Calculated properties

Within optB86b-vdW, SrCaIr3O8 [R3m] (remark: doubtful: it includes the strain energy of another functional's geometry) is found to have an energy of formation of -1.6 eV per atom.
A potassium-for-cesium substitution (K_Cs) in CsAgF₃ [No. 140] (1 in 6) was studied in r2SCAN, where its density of states within about 0.4 eV of the Fermi level equals 0.252 states/eV per atom.
A 2D sheet of BiSbSeTe₂ [No. 160] (2 layers) was studied in HSE06, where its computed band gap equals 0.7 eV.
A neutral Hf vacancy in HfZrO4 [C2/m] (36-atom cell, from the pure elements) was studied in PBEsol, where its defect formation energy equals 18.3 eV.
the In₂NSb (112̄0) surface [No. 160] (7.8 Å film) was studied in PBEsol+D3(BJ) (remark: doubtful: it includes the strain energy of another functional's geometry), where its surface energy equals 0.5 J/m².
Within RPBE, the (110) surface of BN [F-43m] (9.0 Å film) (remark: doubtful: it includes the strain energy of another functional's geometry) is found to have a surface energy of 2.5 J/m².
MnZnS₂ [No. 8] was studied in LDA, where its largest spin moment on one atom equals 3.957 μB.
the wurtzite BP (112̄0) surface (7.9 Å film) was studied in LDA, where its computed band gap equals 1.0 eV. As measured, bulk BP (F-43m) has a band gap of 2.0 eV (300 K).